Computed values

We ran r2SCAN meta-GGA on YMnAl2 (space group Cmcm) and found that its elastic constant (C11) is 145 GPa, its elastic constant (C12) is 31.2 GPa, its elastic constant (C13) is 73.9 GPa, its elastic constant (C22) is 150 GPa, its elastic constant (C23) is 33.4 GPa and its elastic constant (C33) is 141 GPa. When tetragonal Cu9In11Se20 (space group I-4) is calculated with r²SCAN+rVV10, the energy of formation is -0.50 eV per atom. When Fe2B2O5 (P-1) is measured, the band gap is 3.6 eV (absorption edge from diffuse reflectance). We ran HSE06 hybrid DFT on triclinic iron(II) pyroborate (Fe2B2O5) (space group P1) and found that its theoretical least direct gap is 3.27 eV. We ran r2SCAN meta-GGA on MgPdZn11 (space group C2/m) and found that its reflectance (450 nm) is 75 %, its reflectance (550 nm) is 75 %, its reflectance (633 nm) is 76 % and its reflectance (650 nm) is 77 %. When monoclinic NbSe2I2 (space group C2/m) is calculated with r²SCAN+rVV10, the electron mass within layers is 1.1 m_e, the electron density of states mass is 2.3 m_e, the effective density of conduction states at 300 K is 8.5e+19 per cm³, the distance to the next conduction band is 0.49 eV, the hole mass is 2.0 m_e and the hole mass within layers is 1.9 m_e. We ran r2SCAN meta-GGA on orthorhombic CaCoGa2 (space group Cmcm) and found that its energy of formation is -0.33 eV per atom. We ran r2SCAN meta-GGA on Ti4InSiN2 (space group P-6m2) and found that its field gradient Vzz (In) is -21.3 ×10²¹ V/m², its field gradient's asymmetry (In) is 0.00, its quadrupole coupling size (In) is 397 MHz, its highest NQR line (In) is 66.2 MHz, its field gradient Vzz (Si) is -7.68 ×10²¹ V/m² and its field gradient's asymmetry (Si) is 0.00. When tetragonal LaAg8Ga4 (space group I4/mmm) is calculated with r2SCAN meta-GGA, the volume is 18.1 Å³ per atom.